First-principles data

The (100) surface of dicalcium germanate (Ca2GeO4) (P21/c, No. 14) was studied in r²SCAN, where its surface formation energy equals 0.8 J/m2. Within r²SCAN+rVV10, the (111) surface of Cs3SbS3 (P213, No. 198) is found to have a surface formation energy of 0.3 J/m2. Sc3SeS2 (Immm) was studied in r²SCAN, where its width of the transparency window above the lowest plasmon equals 0.69 eV, its width of the hyperbolic energy window equals 0.00 eV, its C* equals 48, its L* equals 80, its CIE a* equals -2 and its b* equals 48. Within HSE, GeAsSe (Pnna) is found to have a computed band gap of 2.3 eV. Within HSE, Zn3As2O6 (P21/c) is found to have a computed minimum vertical gap between the valence and conduction bands of 5.15 eV. Within Boltzmann equation in r²SCAN+rVV10, MgCd2S3 (Imm2, No. 44) is found to have a coherence fraction κ_C/(κ_P + κ_C) at room temperature from r2SCAN BTE calculations of 1.20 %, a highest-to-lowest directional ratio of lattice thermal conductivity κ_l at room temperature obtained by solving the BTE with r2SCAN force constants of 1.59, a κ_lat along the lowest-conductivity axis (T = 300 K, r2SCAN+rVV10) of 6.56 W m⁻¹ K⁻¹, a ⟨Γ/ω⟩ (phonon BTE, r2SCAN, 300 K) of 1.24 % and an average lattice thermal conductivity at room temperature from the Boltzmann transport equation with r2SCAN of 8.13 W m⁻¹ K⁻¹. Within r²SCAN+rVV10, Sr2Bi2O2Te3 (C2/m, No. 12) is found to have a ΔE_f of -1.6 eV/atom. monazite-type neodymium(III) arsenate was studied in HSE (remark: 4f levels left out), where its computed band gap equals 6.2 eV. stannite-type copper magnesium tin selenide (carriers: holes, per-atom: 0.05) was studied in r²SCAN, where its r2SCAN-calculated critical temperature for superconductivity at a hole doping level of 0.05 per atom equals 0.0 K, its superconducting critical temperature T_c at a hole doping of 0.05 per atom (anisotropic theory, r2SCAN) equals 0.0 K, its λ (r2SCAN, 0.05 holes/atom) equals 0.109 and its logarithmic average phonon frequency ω_log at 0.05 holes per atom in r2SCAN equals 9.7 meV. Within r²SCAN+rVV10, MgPtGa4 (Cmcm, No. 63) is found to have a net magnetization of 0.0 μB per atom. Within r²SCAN, Zr4MoC4 (I4/m, No. 87) is found to have an atomic volume of 14 Å³ per atom. Within r²SCAN, chalcopyrite silver aluminum diselenide is found to have a κ_L along the highest-κ direction at room temperature (r2SCAN, BTE) of 0.90 W m⁻¹ K⁻¹. Within HSE, Ba2HfTiO6 (P4mm) is found to have a net magnetization of 0.0 μB per atom. Within r²SCAN, CuZn2GaTe4 (I-42m, No. 121) is found to have a bulk elastic modulus of 52 GPa. Within r²SCAN+rVV10, ZnSnAsP (Cc) (temperature: 300) is found to have a κ_L along the highest-κ direction at room temperature (r2SCAN, BTE) of 24.99 W m⁻¹ K⁻¹, a Tr(κ_L)/3 of the isotopically pure material at room temperature (BTE, r2SCAN functional) of 23.97 W m⁻¹ K⁻¹, a four-phonon scattering fraction for heat-carrying modes at room temperature from the Boltzmann transport equation with r2SCAN of 10.0 %, a phonon mean free path at 50% cumulative lattice thermal conductivity at room temperature (BTE, r2SCAN) of 577.7 nm, a κ_lat along the a axis at room temperature from the phonon Boltzmann equation in r2SCAN of 23.26 W m⁻¹ K⁻¹ and a b-axis lattice thermal conductivity at room temperature from the Boltzmann transport equation with r2SCAN of 21.59 W m⁻¹ K⁻¹. When ZnSnAsP (alloy, I-42d) is measured, the thermal conductivity is 2.3 W/(m K) (300 K, flash thermal diffusivity). Within r²SCAN+rVV10, Cd5TeSe4 (P3m1, No. 156) is found to have a shear elastic modulus of 14 GPa and a modulus of elasticity of 38 GPa.